formula	symmetry	method	cell parameter a [Å]	unit cell dimension c [Å]	density [g/cm³]	avg. NN distance rNN [Å]	mean layer spacing [Å]	experiment
hexagonal zinc thioindate (ZnIn₂S₄)	P6₃mc, #186	r2SCAN+D3(BJ)	3.873	24.44	4.426	2.436	12.22	a = 3.85, c = 24.68 Å (diffraction); ZnIn2S4 ((III)a layered polytype, R3m): density 4.42 g/cm³